DFT results

compound	symmetry	theory	remark	ω<sub>max</sub>(Γ) [cm⁻¹]	lab value
SnZnO<sub>2</sub>	P3m1, No. 156	MACE-MPA-0 (machine-learned potential)	doubtful: it relaxed to a cell whose proportions differ from the given one's by over 8%; without LO-TO splitting	457	-
zinc-blende GaN	F-43m	vdW-DF-cx	without LO-TO splitting	533	highest zone-centre phonon 552 cm⁻¹